Simulation summary

When zircon-type EuVO₄ is calculated with vdW-DF3-opt2, the net moment is 1.00 μB per atom.
When CoGa₃ in P4₂/mnm is calculated with r²SCAN, the net moment is 0.00 μB per atom.
We ran PBE0 on NiSO₄ in Cmcm (remark: in its own antiferromagnetic order) and found that its net moment is 0.00 μB per atom.
We ran r²SCAN+D3 on CoNb₂O₆ in Pbcn and found that its net moment is 0.33 μB per atom.
We ran PBE+D3 on rock-salt EuSe and found that its net moment is 3.48 μB per atom. As measured, EuSe (Fm-3m) has a saturation moment per atom of 3.35 μB (0 K).
We ran HSEsol on C15 LaRh2 in Fd-3m and found that its net moment is 0.00 μB per atom.
We ran B3LYP on Heusler Mn₂VAl and found that its net moment is 1.16 μB per atom. In the lab, it shows a saturation moment per atom of 0.485 μB (full Heusler, 5 K, magnetisation).
We ran vdW-DF3-opt2 on D022 VAl₃ and found that its net moment is 0.00 μB per atom.
When C40 TaSi₂ is calculated with HSE, the net moment is 0.08 μB per atom.
When holmium orthoferrite (HoFeO₃) is calculated with GGA-PBEsol (remark: in its own antiferromagnetic order; 4f moments left out), the net moment is 0.00 μB per atom. Experiment gives it a saturation moment per atom of 0.0082 μB (orthoferrite, in a saturating field, weak ferromagnetic moment of canted antiferromagnet).
When WAl₄ in Cm is calculated with r²SCAN, the net moment is 0.00 μB per atom.
We ran PBE+D3 on calcite-type MnCO₃ (remark: D3 may have made this false; in its own antiferromagnetic order) and found that its net moment is 0.00 μB per atom.
We ran LDA on Pd₂Si in P6̄2m and found that its net moment is 0.00 μB per atom.
We ran optB86b-vdW on CoF₂ in P4₂/mnm (remark: in its own antiferromagnetic order) and found that its net moment is 0.00 μB per atom.
When hexagonal close-packed Tm is calculated with revTPSS (remark: 4f moments left out), the net moment is 0.00 μB per atom. In experiments on Tm (P63/mmc), the saturation moment per atom is 7.14 μB.
When Tl-2212 (Tl₂Ba₂CaCu₂O₈) is calculated with PBE0 (remark: in its own antiferromagnetic order), the net moment is 0.00 μB per atom.